Simulation summary

Crystal	Symmetry	System	Theory	Result	observed
Ag2Cd3Cu7	P-4m2	-	DFT (PBEsol)	cell volume per atom 14.2 Å^3/atom	-
SrAl2TiO6	R32	-	DFT (PBEsol)	density 4.691 g/cm^3; average nearest-neighbor distance 1.910 Å; a-axis length 5.202 Å; unit-cell parameter c 12.93 Å; ⟨d⟩ from the Ti site to its 3 NNs 1.905 Å	-
CoSi	Fm-3m	-	r2SCAN meta-GGA	E_form 0.29 eV/atom	CoSi (P213): formation enthalpy = -100.4 kJ/mol (298 K)
CoNbO4	Cmmm	at 15 GPa	DFT (PBEsol)	cell volume per atom 9.5 Å^3/atom	CoNbO4 (C2/m) at ambient pressure: volume = 11.76 Å³/atom (diffraction)